{"formula": "Co2Ni", "sg": "Cm", "xc": "EAM (force field)", "lowest optical phonon at the zone centre (negative if imaginary) [cm⁻¹]": 96.46}
{"formula": "AgH2N", "sg": "I-4", "case": "at 2 GPa", "xc": "r2SCAN", "density of states within about 0.4 eV of the Fermi level [states/eV per atom]": 0.026}
{"formula": "CdPbTe2", "sg": "P3m1", "xc": "PBEsol", "remark": "doubtful", "hole mass (harmonic mean over directions) [m_e]": 0.451}
{"formula": "HfN3TaTi", "sg": "P3m1", "xc": "r2SCAN", "density of states within about 0.2 eV of the Fermi level [states/eV per atom]": 0.376}
{"formula": "B8CrFe", "sg": "P2/m", "xc": "MACE-MPA-0 (machine-learned potential)", "lowest optical phonon at the zone centre (negative if imaginary) [cm⁻¹]": 226.8}
{"formula": "CdPbSSe", "sg": "P6_3mc", "xc": "HSE06", "calculated band gap [eV]": 1.8}
{"formula": "CdEr4Ni", "sg": "F-43m", "xc": "PBE", "formation energy [eV per atom]": -0.3}
{"formula": "θ-tantalum mononitride", "case": "+2.4% uniaxial strain along [1-100], other dimensions held", "xc": "PBEsol", "density of states within about 0.2 eV of the Fermi level [states/eV per atom]": 0.031, "energy relative to the unstrained cell [meV/atom]": 12.18, "uniaxial stress, positive in tension [GPa]": 15.12}
{"formula": "C2N3Ta2W3", "sg": "P3m1", "case": "+0.5% biaxial strain in the (0001) plane", "xc": "PET-OMAD-S (machine-learned potential)", "volume [Å³ per atom]": 10}
{"formula": "Mo2SSe2Te", "sg": "P3m1", "case": "+1% biaxial strain in the (0001) plane", "xc": "MACE-MPA-0+D3(BJ) (machine-learned potential)", "lowest optical phonon at the zone centre (negative if imaginary) [cm⁻¹]": 17.94}
{"formula": "Al2Ga2PSb3", "sg": "P3m1", "case": "-3% biaxial strain in the (0001) plane", "xc": "PET-OMat-S (machine-learned potential)", "volume [Å³ per atom]": 26}
{"formula": "C2NbZr", "sg": "R-3m", "xc": "RPBE", "density of states within about 0.2 eV of the Fermi level [states/eV per atom]": 0.322, "mean Fermi velocity [10⁵ m/s]": 6.243}
{"formula": "Mg4SnZnO6", "sg": "P2/m", "xc": "PBEsol", "lattice constant a [Å]": 5.349, "lattice constant b [Å]": 3.057, "lattice constant c [Å]": 7.766, "density [g/cm³]": 4.935, "mean distance to the nearest neighbour [Å]": 2.124, "β of the conventional cell [°]": 90.87}
{"formula": "GePt2Si", "sg": "Pmn2_1", "case": "-1% biaxial strain in the (010) plane", "xc": "SevenNet-l3i5 (machine-learned potential)", "volume [Å³ per atom]": 16}
{"formula": "Co3Fe2Ni", "sg": "Pmm2", "xc": "MACE-MPA-0 (machine-learned potential)", "bulk modulus [GPa]": 163}
{"formula": "rock-salt terbium monoselenide", "xc": "HSE06", "net magnetic moment [μB per atom]": 3.0}
{"formula": "Ga2GeTe4", "sg": "R-3m", "case": "+1.5% uniaxial strain along [0001]", "xc": "PBE", "density of states within about 0.2 eV of the Fermi level [states/eV per atom]": 0.372}
{"formula": "AgCu2Sn", "sg": "P-6m2", "xc": "PBEsol", "formation energy [eV per atom]": 0.2}
{"formula": "Si4Ti3Zr", "sg": "Pm", "case": "at 4 GPa", "xc": "r2SCAN", "calculated band gap [eV]": 0.0}
{"formula": "RuSiTa", "sg": "Ima2", "case": "+1% biaxial strain in the (001) plane", "observed": "RuSiTa (orthorhombic TiFeSi type, Ima2): a = 7.132, b = 11.292, c = 6.547 Å (300 K, powder XRD, on the paper's own axes)", "xc": "r2SCAN", "lattice constant a [Å]": 7.335, "lattice constant b [Å]": 11.26, "lattice constant c [Å]": 6.412, "density [g/cm³]": 11.67, "mean distance to the nearest neighbour [Å]": 2.518, "shortest distance from Ta to its first shell of neighbours [Å]": 2.571}
{"formula": "bct tin", "sg": "I4/mmm", "observed": "Sn (I41/amd): Poisson's ratio 0.33 (293 K, annealed)", "xc": "PET-OMat-S (machine-learned potential)", "remark": "doubtful: it relaxed to a cell whose proportions differ from the given one's by over 8%", "elastic constant C44 [GPa]": 3.99, "Poisson's ratio (Hill average)": 0.429}
{"formula": "N2SnTi", "sg": "R-3m", "case": "at 10 GPa", "xc": "PBEsol", "lattice constant a [Å]": 3.032, "lattice constant c [Å]": 17.20, "density [g/cm³]": 7.078, "mean distance to the nearest neighbour [Å]": 2.174, "shortest distance from Sn to its first shell of neighbours [Å]": 2.481, "longest distance from Sn to its first shell of neighbours [Å]": 2.481}
{"formula": "Ba2O6SnTi", "sg": "Fm-3m", "xc": "PBE", "calculated band gap [eV]": 2.6}
{"formula": "CGe5Si10", "sg": "P1", "xc": "PET-MAD-S 1.6 (machine-learned potential)", "lowest optical phonon at the zone centre (negative if imaginary) [cm⁻¹]": 88.15}
{"formula": "Ca2MoO8W", "sg": "C2", "xc": "optB88-vdW", "hole mass (harmonic mean over directions) [m_e]": 3.443}
{"formula": "α-tin monoselenide", "sg": "Pnma", "observed": "SnSe (Fm-3m): volume 27.27 Å³/atom (diffraction)", "xc": "LDA", "volume [Å³ per atom]": 25}
{"formula": "BiZn3", "sg": "I4/mmm", "case": "on the lattice of Zn3Sn", "xc": "AM05", "density of states within about 0.2 eV of the Fermi level [states/eV per atom]": 0.273, "mean Fermi velocity [10⁵ m/s]": 14.56}
{"formula": "Li5AgCl6", "sg": "P-3m1", "case": "-3% uniaxial strain along [1-100]", "xc": "PBEsol", "energy relative to the unstrained cell [meV/atom]": 2.454, "uniaxial stress, positive in tension [GPa]": -1.540}
{"formula": "Mn5Ga3Al2", "sg": "C2/m", "case": "spins alternating (010) planes", "xc": "r2SCAN", "remark": "doubtful: it includes the strain energy of another functional's geometry", "energy relative to the ferromagnetic start [meV per Mn atom]": 4.39}
{"formula": "Cd4KP3", "sg": "R-3m", "xc": "PBEsol", "remark": "without LO-TO splitting", "highest zone-center phonon frequency [cm⁻¹]": 268}
{"formula": "AgInPI", "sg": "R3m", "case": "on the lattice of NaInPI", "xc": "PBE", "density of states within about 0.2 eV of the Fermi level [states/eV per atom]": 0.263, "mean Fermi velocity [10⁵ m/s]": 5.011}
{"formula": "gold dioxide", "sg": "Cmcm", "case": "+3% biaxial strain in the (001) plane, other dimensions held", "xc": "PBE+D3(BJ)", "remark": "doubtful", "mean distance to the nearest neighbour [Å]": 2.035, "shortest distance from Au to its first shell of neighbours [Å]": 2.034, "longest distance from Au to its first shell of neighbours [Å]": 2.036}